Simulation summary

formula, symmetry, case, functional, remark, result, expt.
TiGeN2O, #9, -, CAM-B3LYP+SOC, -, theoretical band gap 7.1 eV, -
RbIrS2, #160, constrained to the CsIrS2 lattice, DFT (r2SCAN), without LO-TO splitting, top optical phonon 329 cm-1, -
Y2SiSe, P4/mmm, -, DFT (LDA), -, elastic constant C13 21.42 GPa; elastic constant C33 223.4 GPa; elastic constant C44 37.37 GPa; Poisson's ratio (Hill average) 0.255; longitudinal speed of sound in a polycrystal 5.441 km/s; transverse speed of sound in a polycrystal 3.122 km/s, -
KLi2As, Pmmn, -, hybrid DFT (HSE06), -, energy of formation -0.7 eV/atom, -
GeTe3, #123, -, DFT (PBEsol), -, lowest optical phonon at the zone centre (negative if imaginary) -82.31 cm⁻¹, -
Pb4Mg2S3Se3, #12, -, hybrid DFT (HSE06), doubtful, mean electron mass 0.23 m_e, -
YAg, #63, -, hybrid DFT (HSE06), without LO-TO splitting, top optical phonon 143 cm-1, -
GeIBr2, #12, at 8 gigapascals, rVV10, -, volume 27 Å³/atom, -
ScRhZn4, #216, -, sX-LDA, -, theoretical band gap 0.3 eV, -
Hf2N2S, #164, -, PBE0, -, theoretical band gap 2.5 eV, -
Ca3SeC3, #187, under uniaxial strain of -1.5% in the [0001] direction, B3LYP, without LO-TO splitting, top optical phonon 1746 cm-1, -
ScBiAl2O6, R3, -, DFT (PBEsol), -, static permittivity 28, -
HfTi4S4Se6, P3m1, -2.4% uniaxial strain along [1-100], r2SCAN+D3(BJ), -, mean transverse strain 0.503 %, -
Ru3Cu2Al5, #123, -, DFT (PBEsol), -, elastic constant C33 259.9 GPa; elastic constant C44 112.3 GPa; Poisson's ratio (Hill average) 0.271; longitudinal speed of sound in a polycrystal 6.486 km/s; transverse speed of sound in a polycrystal 3.636 km/s; elastic Debye temperature 511.0 K, -
TlBiSe2, R3m, -, GW (G0W0 from HSE06), -, theoretical smallest direct gap 0.997 eV, -
MnP, #63, -, hybrid DFT (HSE06), -, volume 11 Å³/atom, MnP (Pnma): volume = 12.34 Å³/atom (diffraction)
CdZn3O4, #115, under uniaxial strain of -0.5% in the [001] direction, DFT (r2SCAN), -, lowest optical phonon at the zone centre (negative if imaginary) 64.67 cm⁻¹, -
Fe6Al3VSi2, Cmmm, +0.8% uniaxial strain along [001], HISS, -, theoretical band gap 0.0 eV, -
Ta4AlW5, P4/mmm, -1% biaxial strain in the (001) plane, DFT (PBEsol), without LO-TO splitting, top optical phonon 354 cm-1, -
RbIrSe2, R3m, -, DFT (PBEsol), doubtful, mean electronic relative permittivity 10.54; long-wavelength refractive index (mean over directions) 3.246, -
Ta2PdSi2, #71, -, DFT (r2SCAN), without LO-TO splitting, top optical phonon 502 cm-1, -
BaPtZn, #194, "uniaxially strained by +2% along [11-20], zero transverse strain", DFT (PBEsol), without LO-TO splitting, top optical phonon 170 cm-1, -
SnSi2CGe2, #44, -, PET-MAD-S 1.6 (machine-learned potential), -, elastic Debye temperature 407.9 K, -
Ga6P3SbAs2, #8, -, PET-MAD-S 1.6 (machine-learned potential), -, energy of formation -0.4 eV/atom, -
CaTiTeO6, #149, -, DFT (PBEsol), -, hole mass (harmonic mean over directions) 5.505 m_e; shear modulus (Hill average) 50.03 GPa; Young's modulus (Hill average) 129.7 GPa; elastic constant C11 238.5 GPa; elastic constant C12 118.2 GPa, -
PdCu2In, P4/mmm, -, DFT (LDA), -, theoretical band gap 0.0 eV, -
HfPdCuSn, #216, -, hybrid DFT (HSE06), -, elastic constant C44 68.07 GPa; Poisson's ratio (Hill average) 0.382, -
YCu2Ga3, #191, -, PET-MAD-S 1.6 (machine-learned potential), -, lowest optical phonon at the zone centre (negative if imaginary) 64.00 cm⁻¹, -
IrCu2Ga, P4/mmm, -, MACE-MPA-0 (machine-learned potential), -, bulk modulus 184 GPa, -
Ta3NbAs4, #5, -, PBEsol+DMFT, -, largest lasting moment of a d shell in the paramagnet 0.054 μB; largest instantaneous moment of a d shell 1.726 μB; mass enhancement of the quasiparticles 1.025, -
Ga3AlPAs3, #160, "(11-20) biaxial strain, ε = +2.4%", hybrid DFT (HSE06), -, "theoretical smallest direct gap 1.362 eV; energy relative to the unstrained cell 13.09 meV/atom; mean in-plane stress, positive in tension 3.800 GPa", -
Fe2Pd3Au, P4/mmm, -, DFT (r2SCAN), -, energy of formation -0.1 eV/atom, -